Calculated properties

Task: estimate the r2SCAN result for K3GaH6 (Fm-3m).
Answer: mean atomic volume 15 Å^3/atom

Measurements on InAs0.5Sb0.5 (alloy, zinc blende, F-43m) find a band gap of 0.11 eV (film, 5 K, magneto-infrared transmission).
Task: estimate the HSE06 result for the (110) ordered InAs0.5Sb0.5 surface (Pmc21) (15.4 Å thin film).
Answer: theoretical E_g^dir 0.918 eV

Q: What does r2SCAN give for a neutral magnesium monovacancy (V_{Mg}) in intermetallic MgZrRhCu (F-43m) (32-atom supercell)?
A: The average outward displacement of the defect's nearest neighbors is 0.006 Å and the maximum host-atom displacement is 0.044 Å.

Q: What does SevenNet-0 (machine-learned potential) give for a fluorine substitutional on oxygen (F_{O}) (site 2 of 4) in Cd2SnSi2O8 (C2/m) (on 1 of 16 sublattice sites)?
A: The energy of substitution is 0.5 eV.